DFT results

PBE+D3(BJ) gives Ga₃S₂Se (C2/m, no. 12) a lattice constant a of 19.00 Å, a unit cell dimension b of 3.663 Å, a c-axis length of 8.068 Å, a mass density of 4.313 g/cm3, a mean nearest-neighbour distance of 2.368 Å and a conventional unit cell angle β of 104.9 degrees.
DFT-PBE predicts that Ag₂ClF (P4/mmm, no. 123) (remark: without LO-TO splitting) has a highest-frequency Γ mode without LO–TO splitting of 237 1/cm.
PET-MAD-S 1.6 (machine-learned potential) predicts that AgIn₂ (I4/mmm, no. 139) has a formation energy of 0.0 eV/atom.
PET-OMAD-S (machine-learned potential) predicts that TiSiC2 (P63mc) (-2% biaxial strain in the (0001) plane) has a lowest zone-center optical phonon frequency (negative if imaginary) of 95.50 1/cm.
optB88-vdW gives delafossite CuRhO2 (R-3m) (+0.8% uniaxial strain along [1-100]) (remark: doubtful) a hole effective mass mh* harmonically averaged over directions of 1.985 m_e.
DFT (LDA) gives ordered Sn₀.₂₅Si₀.₇₅ (P4̄m2, no. 115) (remark: doubtful: the gap is so narrow that the bands may be crossed or inverted) a calculated direct band gap of 0.402 eV.
MACE-MPA-0+D3(BJ) (machine-learned potential) gives F₆InNa₃ (Fm3̄m, no. 225) (at a pressure of 10 GPa) (remark: without LO-TO splitting) a highest-frequency Γ mode without LO–TO splitting of 647 1/cm.
DFT-PBE gives MoPt2-type Ni₂V a formation energy of -0.2 eV/atom.
PBE+D3(BJ) predicts that ReSSe (P63mc) has a volume per atom of 18 Å³/atom.
DFT-r2SCAN gives Li₂MnO₆Se (Pnn2, no. 34) a total magnetic moment per atom of 0.3 μB/atom.
mBJ predicts that BLiS₂ (R3m, no. 160) (at a pressure of 4 GPa) has an electron effective mass of 0.48 m_e.
PET-MAD-S 1.6+D3(BJ) (machine-learned potential) gives rock salt SeSr (at a pressure of 2 GPa) a volume per atom of 29 Å³/atom. Experiment gives SeSr (Fm-3m) at ambient pressure a volume of 30.23 Å³/atom (diffraction).